Crystal & Symmetry & Method & V/N [Å^3/atom] & experiment \\
\hline
Rh$_{2}$CoCu$_{3}$Ni$_{2}$ & Fmm2 & PBE & 12.3 & - \\
TiSbSe$_{2}$Te$_{2}$ & Pm & PBE+D3(BJ) & 26.1 & - \\
Pd4SiGe3 & R3 & PET-OMAD-S (machine-learned potential) & 15.0 & - \\
In$_{6}$SbAs$_{2}$P$_{3}$ & P31m & PBE & 29.0 & - \\
zinc-blende ZnS & F-43m & PBEsol+D3(BJ) & 18.6 & volume 19.09 Å³/atom (diffraction) \\
anatase HfO2 & I41/amd & optB88-vdW & 14.2 & HfO2 (P21/c): volume 11.53 Å³/atom (diffraction) \\
Al3InN4 & Pm-3m & PBE & 9.8 & - \\
titanium(IV) oxide-II & Pbcn & LDA & 9.9 & TiO2 (P42/mnm): volume 10.41 Å³/atom (diffraction) \\
In$_{2}$Ga$_{3}$As$_{5}$ & C2 & PBEsol & 24.9 & - \\
HfZrTi$_{2}$N$_{4}$O$_{2}$ & P1 & PBE & 11.8 & - \\
orthorhombic germanium(II) sulfide & Pnma & LDA & 18.9 & volume 20.48 Å³/atom (diffraction) \\
HfSnO$_{4}$ & P2$_{1}$/m & PBE & 11.9 & - \\
NaCuCl$_{2}$ & P3m1 & PET-OMat-S (machine-learned potential) & 24.1 & - \\
In$_{3}$GaN$_{2}$As$_{2}$ & Pm & SevenNet-l3i5 (machine-learned potential) & 20.1 & - \\
CdZnSnO4 & Pmma & MACE-MPA-0+D3(BJ) (machine-learned potential) & 13.1 & - \\
HfTi$_{3}$O$_{8}$ & Cmmm & PBE & 11.2 & - \\
CdBiGaS$_{4}$ & C2 & PBE & 27.1 & - \\
CuSnO$_{2}$ & P4mm & rev-vdW-DF2 & 15.5 & - \\
bismuth orthovanadate & P4/nbm & r²SCAN+rVV10 & 12.5 & BiVO4 (Pbcn): volume 13.46 Å³/atom (diffraction) \\
Sn2GeSiO8 & P2/m & rigid-ion Morse (force field) & 10.4 & - \\
Ti$_{2}$CuAl & Pmmm & PET-OMat-S (machine-learned potential) & 15.2 & - \\
InGa$_{2}$Sb$_{2}$As & P3m1 & PBEsol & 28.6 & - \\
Mo2ReS3Se3 & Cm & PBE+D3(BJ) & 18.2 & - \\
Ta$_{6}$NbSbN$_{8}$O$_{8}$ & P1 & SevenNet-l3i5+D3(BJ) (machine-learned potential) & 13.7 & - \\
RuCuAl$_{4}$ & I422 & MACE-MPA-0 (machine-learned potential) & 15.4 & - \\
Sb$_{4}$S$_{3}$Te$_{3}$ & C2/m & PET-OMAD-S (machine-learned potential) & 27.9 & - \\
Na$_{5}$SrCaP$_{3}$ & I-4m2 & SevenNet-l3i5 (machine-learned potential) & 26.3 & - \\
beta-gallia & C2/m & PBE & 11.0 & volume 10.44 Å³/atom (273 K, diffraction) \\
Sc$_{2}$TiSiO$_{7}$ & Cm & LDA & 11.8 & - \\
WMoS$_{2}$Se$_{2}$ & Cm & r²SCAN+D3(BJ) & 19.3 & - \\
InAlSb$_{2}$ & P3m1 & PBEsol & 31.9 & - \\
Pt$_{2}$Pd$_{4}$GeSi$_{2}$ & Amm2 & PBE & 15.0 & - \\